First-principles data

| Formula | Space group | System | Method | Remark | Result | experiment |
|---|---|---|---|---|---|---|
| Mn5Ge2Si | No. 55 | - | PBE | - | largest spin moment on one atom 2.450 μB | - |
| LiPbFe2F9 | No. 15 | - | r2SCAN | - | largest spin moment on one atom 4.270 μB | - |
| cubic perovskite lanthanum ferrite | - | at p = 5 GPa | PBE | doubtful | largest spin moment on one atom 2.416 μB | LaFeO3 (orthorhombic perovskite, Pnma) at ambient pressure: ordered moment = 4.4 μB (for Fe, neutron diffraction) |
| LuFeO3 | P63cm | -1.6% uniaxial strain along [0001] | PBE | - | largest spin moment on one atom 3.453 μB; energy relative to the unstrained cell 1.398 meV/atom; uniaxial stress, positive in tension -2.632 GPa | LuFeO3 (P63cm): ordered moment = 2.84 μB (for Fe, at 6 K, by neutron diffraction, on a bulk sol-gel sample) |
| YCoSn4 | No. 65 | - | PBE | - | largest spin moment on one atom 0.000 μB | - |
| MgNi6O8 | No. 2 | - | PBE+U | - | largest spin moment on one atom 1.720 μB | - |
| Sr2CaV2O6 | No. 44 | - | PBE+U | - | largest spin moment on one atom 1.850 μB | - |
| CdZnV2O7 | No. 46 | - | r2SCAN | - | largest spin moment on one atom 0.000 μB | - |
| Heusler TiCo2Sn | Fm-3m | - | optB88-vdW | - | largest spin moment on one atom 1.012 μB; Poisson's ratio (Hill average) 0.317; longitudinal speed of sound in a polycrystal 5.726 km/s; transverse speed of sound in a polycrystal 2.964 km/s; elastic Debye temperature 409.0 K | ordered moment = 1.03 μB (for Co, Moment per Co) |
| Cd3MnAs2I2 | No. 156 | spin-polarized, FM | PBEsol | - | largest spin moment on one atom 4.204 μB | - |
| Sr3FeCoO6 | No. 167 | - | PBE+U | - | largest spin moment on one atom 4.220 μB | - |
| In4Cr3FeO8 | No. 166 | - | PBE+U | - | largest spin moment on one atom 4.260 μB | - |
| cubic perovskite lanthanum cobaltite | - | at p = 2.5 GPa | r2SCAN+rVV10 | doubtful | largest spin moment on one atom 1.528 μB | - |
| Mn6TeSe5 | R32 | - | PBE | - | largest spin moment on one atom 4.038 μB | - |
| Rb2MnTe2 | Ibam | - | PBE | - | largest spin moment on one atom 4.116 μB | - |
| MgCoO2 | No. 156 | - | PBE | not the ground state | largest spin moment on one atom 2.383 μB; hole mass (harmonic mean over directions) 3.784 m_e | - |
| MnZnCr4O8 | No. 119 | - | PBE+U | - | largest spin moment on one atom 4.560 μB | - |
| HCrO2 | No. 6 | +2.4% [001] uniaxial strain, lateral dimensions fixed | PBEsol | - | largest spin moment on one atom 2.702 μB; energy relative to the unstrained cell 2.835 meV/atom; uniaxial stress, positive in tension 5.036 GPa | - |